First-principles data

## CoPtNi$_{3}$Al$_{5}$ (I4mm)
MACE-MPA-0 (machine-learned potential) results
average volume per atom: 12.4 Å³/atom

## Au$_{2}$C$_{2}$N$_{2}$SeS (Pm)
PBEsol results
average volume per atom: 23.5 Å³/atom

## V$_{5}$Ru$_{2}$Fe (I4/mmm), -1% uniaxial deformation along [001]
MACE-MPA-0 (machine-learned potential) results
average volume per atom: 13.1 Å³/atom

## PbGe$_{3}$SSe$_{3}$ (Cm)
r²SCAN+rVV10 results
average volume per atom: 24.0 Å³/atom

## IrGa (Pnma)
optB88-vdW results
average volume per atom: 15.3 Å³/atom
observed: IrGa (Pm-3m): volume = 13.55 Å³/atom (diffraction)

## NbPt3S3Se5 (P3m1)
r²SCAN+D3(BJ) results
average volume per atom: 20.7 Å³/atom

## Bi$_{2}$Si$_{2}$O$_{7}$ (C2/m), under biaxial strain of -0.5% in the (001) plane
MACE-MPA-0 (machine-learned potential) results
average volume per atom: 14.2 Å³/atom

## ZrIr$_{3}$Ga$_{2}$ (P4/mmm), at a pressure of 5 GPa
HSE06 results
average volume per atom: 14.7 Å³/atom

## CaMgPH (R$\bar{3}$m), under biaxial strain of -1% in the (0001) plane
HSE06 results
average volume per atom: 18.3 Å³/atom

## Pt$_{5}$InGe (P4/mmm)
LDA results
average volume per atom: 15.9 Å³/atom

## Pb6STe5 (C2/m), +2% biaxial strain in the (010) plane
r²SCAN results
average volume per atom: 34.3 Å³/atom

## Sr$_{3}$Al$_{2}$In$_{4}$ (C2/m)
PBEsol results
remark: doubtful
average volume per atom: 28.0 Å³/atom

## LaIn$_{2}$BiSe$_{4}$ (P2/m), under biaxial strain of -2.4% in the (010) plane
MACE-MPA-0 (machine-learned potential) results
average volume per atom: 30.6 Å³/atom

## La$_{2}$Sc$_{2}$HfZrPt$_{4}$ (C222)
PBEsol results
average volume per atom: 22.4 Å³/atom

## SrCaTi4O10 (P1), -3% biaxial strain in the (100) plane
r²SCAN results
average volume per atom: 12.5 Å³/atom

## Fe$_{6}$Co$_{3}$PdNi$_{2}$ (P4/mmm)
SevenNet-0 (machine-learned potential) results
average volume per atom: 11.8 Å³/atom

## Nb$_{3}$W$_{6}$Mo$_{2}$ (C2/m)
PBEsol results
average volume per atom: 16.0 Å³/atom

## RnF$_{3}$ (P2$_{1}$/c)
r²SCAN+D3(BJ) results
average volume per atom: 19.0 Å³/atom

## HfZr$_{2}$S$_{3}$Te$_{3}$ (Cm), under biaxial strain of +1.2% in the (001) plane
rev-vdW-DF2 results
average volume per atom: 26.8 Å³/atom

## MnNi$_{5}$Al (P4/mmm)
r²SCAN results
remark: not the ground state; doubtful
average volume per atom: 12.1 Å³/atom

## ZnS (P3m1), under biaxial strain of +2% in the (10$\bar{1}$0) plane
PBEsol results
average volume per atom: 19.6 Å³/atom
observed: unstrained ZnS (P63mc): volume = 19.81 Å³/atom (diffraction)

## Fe$_{2}$NiAl$_{3}$ (P4/mmm)
r²SCAN results
average volume per atom: 11.6 Å³/atom

## Sc$_{4}$Ag$_{2}$PdAl (R$\bar{3}$m)
r²SCAN results
average volume per atom: 19.3 Å³/atom

## Ag$_{2}$GeSiTe$_{4}$ (Fmm2), +1% uniaxial deformation along [001]
PET-OMat-S (machine-learned potential) results
average volume per atom: 32.0 Å³/atom